## MnRhP (Pnma)
r²SCAN results
formation energy: -0.8 eV/atom

## HfAu5 (C2/m), (100) facet, film thickness 8.8 Å
r²SCAN results
work function: 4.9 eV

## Sc2Ga3AlN6 (Cmmm), (010) facet, film thickness 19.2 Å
r2SCAN+rVV10 results
electron affinity: 3.2 eV

## MgPtPdGe (F-43m), (110) surface, 8.8 Å film
PET-OMAD-S (machine-learned potential) results
surface energy: 0.8 J/m2

## Ni5O8 (C2/m), (100) surface, 4.5 Å film
r²SCAN results
remark: not the ground state
surface energy: 0.8 J/m2

## KRhTe2 (R3m)
r²SCAN results
calculated widest gap near the Fermi level: 0.719 eV
calculated gap between filled and empty levels: 0.719 eV

## La3PtTe2 (I4/mmm), (100) facet, film thickness 8.9 Å
PET-OMat-S (machine-learned potential) results
surface energy: 0.7 J/m2

## Nb3MoS7Se (R3m), neutral Se_{i}, pure-element reservoirs, 36-atom supercell
rVV10 results
remark: doubtful: the cells may differ in a second way, such as a distortion that only some of them made, so their differences needn't come from the stated change
formation energy: 2.2 eV

## GaSnBi (I4mm), (110) surface, 12.2 Å film
PBEsol+D3(BJ) results
remark: doubtful: it includes the strain energy of another functional's geometry
surface energy: 0.9 J/m2

## NaLi2LaP2 (P-3m1)
HSE results
lattice constant a: 4.309 Å
lattice constant c: 7.090 Å
density: 3.462 g/cm³
mean distance to the nearest neighbour: 2.680 Å
shortest distance between two atoms: 2.574 Å

## LaTi2Ga4, (100)-oriented film, ≈14-Å-thick layer with the outermost Ga substituted by Al, indices in the ordered crystal's lattice basis
GGA-PBEsol results
density of states within about 0.2 eV of the Fermi level: 1.081 states/eV per atom

## ScInMnMoO6 (R3)
OFR2 results
remark: doubtful: it includes the strain energy of another functional's geometry
energy of mixing from Sc2MnMoO6 and In2MnMoO6 in the R3 structure: -10.17 meV/atom

## CdSiP2 (I-42d), Br substituting for P, 1 in 16
HSE results
substitution energy: 1.9 eV

## 1T-HfTe2 (P-3m1)
r2SCAN+D3(BJ) results
lattice constant a: 3.971 Å
lattice constant c: 6.769 Å
density: 7.792 g/cm³
mean distance to the nearest neighbour: 2.881 Å
mean distance from Te to its 3 nearest neighbours: 2.881 Å
experiment: a = 3.951, c = 6.658 Å

## Ti2NbB4 (Immm), Sn_{Nb}, sublattice concentration 1/5
SevenNet-0 (machine-learned potential) results
substitution energy: 3.5 eV

## IrRh3, (111)-oriented film, thickness of about 11 Å, with substitution of the outermost Ir by Sb
LDA results
density of states within about 0.2 eV of the Fermi level: 1.255 states/eV per atom

## Zn4Si3GeO12 (P-1)
HSE results
remark: doubtful: it includes the strain energy of another functional's geometry
energy of mixing from ZnGeO3 and ZnSiO3 in the Pnma structure: 5.478 meV/atom

## Ti6Ta2Mo (P-3), (0001) facet, film thickness 8.4 Å
HSE results
remark: doubtful: it includes the strain energy of another functional's geometry
surface energy: 2.4 J/m2

## AgAl (Fd-3m), (001) surface, 6.0 Å film
r2SCAN+D4 results
surface energy: 1.2 J/m2

## Ga6AlP3As4 (Cm)
r²SCAN results
lattice constant a: 6.834 Å
lattice constant b: 3.942 Å
lattice constant c: 22.65 Å

## Hf3Si2 (P4/mbm)
LDA results
remark: doubtful: it includes the strain energy of another functional's geometry
formation energy: -0.9 eV/atom

## PtSeS (P3m1)
HSE06+D3(BJ) results
remark: doubtful: it includes the strain energy of another functional's geometry
energy of mixing from PtSe2 and PtS2 in the P-3m1 structure: 12.37 meV/atom

## K2TeS3 (P21/c), Sb_{Te}, sublattice concentration 1/4
r²SCAN results
lattice constant a: 6.406 Å
lattice constant b: 9.102 Å
lattice constant c: 14.69 Å
mean distance from the doped site to its 3 nearest neighbours: 2.367 Å
change in volume per atom: 0.088 %

## monoclinic In2Ge2O7, P_{Ge}, sublattice concentration 1/8
r²SCAN results
calculated widest gap near the Fermi level: 2.711 eV
calculated gap between filled and empty levels: 0.000 eV
experiment: undoped In2Ge2O7 (C2/m): band gap 4.43 eV

## Ni3Cu4 (C2/m), (100) facet, film thickness 12.3 Å
GGA-PBEsol results
surface energy: 2.1 J/m2

## ZrGe (Pnma), (110) facet, film thickness 3.4 Å
HSE results
work function: 3.8 eV

## SnGe3 (C2), neutral V_{Sn} (site 1 of 2), 36-atom cell, Sn-rich growth conditions
HSE results
remark: doubtful: it includes the strain energy of another functional's geometry
formation energy: 3.2 eV

## MgSc2Au4In (R-3m), (11-20) surface, 7.0 Å film
GGA-PBEsol results
density of states within about 0.2 eV of the Fermi level: 0.562 states/eV per atom

## Zr4Au3In (P4/mmm), neutral V_{Au} (site 2 of 3), supercell of 32 atoms
r²SCAN results
mean outward shift of the defect site's first shell of neighbours: 0.013 Å
largest shift of a host atom: 0.145 Å

## ZrTa5Ru6 (P2/m)
HSE results
remark: doubtful: it includes the strain energy of another functional's geometry
formation energy: -0.6 eV/atom

## WRhPtNi (I-4m2), (100) facet, film thickness 3.8 Å
r²SCAN results
density of states within about 0.2 eV of the Fermi level: 1.112 states/eV per atom

## Sb2STe2 (P2/m)
PET-OMAD-S+D3(BJ) (machine-learned potential) results
formation energy: -0.2 eV/atom